Calculated properties

We ran GGA-PBEsol on Ca4AgAuO6 [C2/m, no. 12] (m/n superlattice, m = 2, n = 2) and found that its V/N is 13.4 A^3/atom.
When Ni4SnBiSb2 [Pmm2, no. 25] (m/n superlattice, m = 2, n = 2) is calculated with r²SCAN, the mean bond length at the Bi site for 7-fold coordination is 2.784 Å.
We ran GGA-PBEsol on ordered La2Se1.5S1.5 [P-1, no. 2] (m/n superlattice, m = 2, n = 2) and found that its median ħω of optical transitions is 4.730 eV.
When InCrFBrCl [Pmmm] (3 + 3 superlattice) is calculated with r²SCAN, the DOS within ~0.4 eV of E_F is 0.148 states/eV per atom, the spin polarization around the Fermi energy is 99.88 % and the highest spin magnetic moment among all atomic sites is 3.777 μB.
We ran GGA-PBEsol on LiSePS [Pm, no. 6] and found that its enthalpy of formation is -0.62 eV atom⁻¹.
When ordered In0.5Ga0.5VO4 [P-1, no. 2] (m/n superlattice, m = 2, n = 2) is calculated with BEEF-vdW, the enthalpy of formation is -2.04 eV atom⁻¹.
We ran r²SCAN on CsNiS2 [R-3m, no. 166] and found that its enthalpy of formation is -0.62 eV atom⁻¹.
When rock-salt CaO is calculated with GGA-PBEsol, the direction-averaged hole mass m_h (harmonic mean) is 0.816 m₀, the polycrystalline shear modulus in the Voigt-Reuss-Hill approximation is 80.17 GPa, the polycrystalline Young's modulus (Hill) is 195.4 GPa, the elastic tensor component C11 is 230.0 GPa, the elastic tensor component C12 is 58.81 GPa and the elastic tensor component C44 is 76.74 GPa. As measured, CaO (Fm-3m) has a shear modulus of 81 GPa, a Young's modulus of 200 GPa (ceramic), a C11 of 224 GPa (lime, single crystal, 298 K), a C12 of 60 GPa (lime, single crystal, 298 K) and a C44 of 81 GPa (NaCl type, single crystal, 298 K).
We ran PET-MAD-S 1.6 (machine-learned potential) on ordered Hf0.5Zr0.5Ge2 [Amm2, no. 38] (m/n superlattice, m = 1, n = 1) and found that its polycrystalline shear modulus in the Voigt-Reuss-Hill approximation is 68.24 GPa, its polycrystalline Young's modulus (Hill) is 167.8 GPa, its Γ-point frequency of the computational cell's topmost phonon branch is 245.1 cm⁻¹, its Poisson's ratio (Voigt–Reuss–Hill average) is 0.229, its polycrystalline longitudinal sound velocity is 4.752 km s⁻¹ and its polycrystalline transverse sound velocity is 2.817 km s⁻¹.
We ran DFT-LDA on Pt2Pd2Ni2AlGa [Pmmm] (1 + 1 superlattice) (remark: doubtful: it includes the strain energy of another functional's geometry) and found that its enthalpy of formation is -0.53 eV atom⁻¹.
We ran rev-vdW-DF2+U on Gd2B3C2 [Cmmm] and found that its DOS within ~0.4 eV of E_F is 0.290 states/eV per atom, its spin polarization around the Fermi energy is -5.42 % and its highest spin magnetic moment among all atomic sites is 6.910 μB.
When SrCaMgH6 [P3m1] (1 + 1 superlattice) is calculated with HSE, the mass density is 2.592 g/cm3, the average distance from each atom to its closest neighbor is 2.046 Å, the a-axis lattice constant is 5.377 Å, the lattice parameter c is 4.044 Å, the mean bond length at the Sr site for 12-fold coordination is 2.590 Å and the mean bond length at the Ca site for 12-fold coordination is 2.581 Å.
We ran r²SCAN on MnFe3Co3Pt [Pmm2] (1 + 1 superlattice) and found that its DOS within ~0.4 eV of E_F is 0.597 states/eV per atom, its spin polarization around the Fermi energy is -38.16 % and its highest spin magnetic moment among all atomic sites is 3.032 μB.
When ErIrSi3 [I4mm, no. 107] is calculated with BEEF-vdW, the DOS within ~0.4 eV of E_F is 1.057 states/eV per atom, the spin polarization around the Fermi energy is -72.44 % and the highest spin magnetic moment among all atomic sites is 2.424 μB.
When PdPbSe [Pca2_1, no. 29] is calculated with MACE-MPA-0 (machine-learned potential), the V/N is 23.3 A^3/atom.
When MoSi [Pnma, no. 62] is calculated with GGA-PBEsol (remark: doubtful: the average over energy may be far from the value at the Fermi level itself, and can even change the other way), the DOS within ~0.4 eV of E_F is 0.449 states/eV per atom.
When Ti6NbMoCu4 [Pmmm, no. 47] (m/n superlattice, m = 2, n = 2) is calculated with r²SCAN (remark: doubtful: it relaxed to a cell whose proportions differ from the given one's by over 8%), the V/N is 15.2 A^3/atom.
We ran r²SCAN on ordered Cu3Si0.5Ge0.5 [Pmm2, no. 25] (m/n superlattice, m = 1, n = 1) and found that its DOS within ~0.4 eV of E_F is 0.258 states/eV per atom.
When CsCu2Cl2I [P21/m] is calculated with r²SCAN, the V/N is 29.0 A^3/atom.
When MgZnPd6Cu4 [P-3m1] (1 + 1 superlattice) is calculated with r²SCAN, the enthalpy of formation is -0.36 eV atom⁻¹.
When ordered CdSi0.5Ge0.5N2 [I-4, no. 82] (m/n superlattice, m = 1, n = 1) is calculated with DFT-LDA, the average electron effective mass is 0.23 m₀.
We ran r²SCAN on AgCu2Br4 [P-42m, no. 111] and found that its DOS within ~0.4 eV of E_F is 0.934 states/eV per atom.
We ran PET-OMat-S (machine-learned potential) on ordered ScTe0.5Se0.5 [R3m, no. 160] and found that its polycrystalline shear modulus in the Voigt-Reuss-Hill approximation is 39.37 GPa, its polycrystalline Young's modulus (Hill) is 99.81 GPa, its elastic tensor component C11 is 111.0 GPa, its elastic tensor component C12 is 35.16 GPa, its elastic tensor component C13 is 58.50 GPa and its elastic tensor component C33 is 127.2 GPa.
When 2H-TaS2 is calculated with rSCAN (remark: doubtful: it includes the strain energy of another functional's geometry), the enthalpy of formation is -1.23 eV atom⁻¹. Measurements on TaS2 (P63/mmc) find a formation enthalpy of -354 kJ/mol (powder, Kubaschewski's thermochemical tables).
We ran OFR2 on NiAs-type AlAs [P6_3/mmc, no. 194] and found that its DOS within ~0.4 eV of E_F is 0.225 states/eV per atom.
When ZnMoO4 [P2/c] is calculated with GGA-PBEsol, the enthalpy of formation is -1.86 eV atom⁻¹. As measured, ZnMoO4 (P-1) has a formation enthalpy of -1139.7 kJ/mol, or -1.9687 eV/atom.
We ran GGA-PBEsol on CaMnAsH [P4/nmm] and found that its net magnetization is 0.41 μ_B/atom.
We ran GGA-PBEsol on Ta6RhSb [P-4m2, no. 115] (m/n superlattice, m = 2, n = 2) and found that its V/N is 17.4 A^3/atom.
We ran r²SCAN on Ag2AsPSe2 [P21/m] (1 + 1 superlattice) and found that its V/N is 24.0 A^3/atom.
When TiIrRh [P2/c, no. 13] (m/n superlattice, m = 2, n = 2) is calculated with MACE-MPA-0 (machine-learned potential), the bulk modulus B_0 is 236 GPa.
We ran OFR2 on HfVNi2Ge2 [Pmm2, no. 25] (m/n superlattice, m = 1, n = 1) (remark: doubtful: it includes the strain energy of another functional's geometry) and found that its enthalpy of formation is -0.41 eV atom⁻¹.
We ran HSE on ordered Nb2Se1.5S1.5 [Pm, no. 6] (m/n superlattice, m = 1, n = 1) and found that its enthalpy of formation is -1.11 eV atom⁻¹.